Computed values

| Formula | Space group | Theory | Calculated band gap [eV] | expt. |
|---|---|---|---|---|
| Pu₂GaKCl₈ | P2/m | DFT-HSE06 | 2.82 | - |
| GaPt₉Zr₂ | P4/mmm | DFT-r2SCAN | 0.00 | - |
| Mg4Pd2GeSi | P-6m2 | DFT-HSE06 | 0.00 | - |
| U₂CeO₆ | Immm | r2SCAN+U | 0.00 | - |
| Ga₂Sr₆N | P2₁/c | DFT-r2SCAN | 0.00 | - |
| RhIn₇GeO₈ | F-43m | DFT-HSE06 | 1.68 | - |
| spinel Sc₂ZnSe₄ | - | DFT-HSE06 | 1.01 | band gap 1.35 eV (powder, diffuse reflectance) |
| BaInAs | P3m1 | DFT-HSE06 | 0.76 | - |
| TaUCsS₆ | P312 | r2SCAN+rVV10 | 1.23 | - |
| Pd₂Mn | Pnma | DFT-r2SCAN | 0.00 | - |
| Ba3Pb2(BO3)3Br | C2221 | DFT-HSE06 | 4.27 | - |
| Cs3(AsF6)F | P4/mbm | DFT-HSE06 | 1.83 | - |
| TlBaPaS4 | I4mm | r2SCAN+rVV10 | 1.73 | - |
| WPdSrO₆ | P312 | DFT-HSE06 | 3.18 | - |
| Gd₂RbF₇ | Cmmm | DFT-HSE06 | 8.48 | - |
| HfZnCs₂S₄ | Fddd | DFT-HSE06 | 4.24 | - |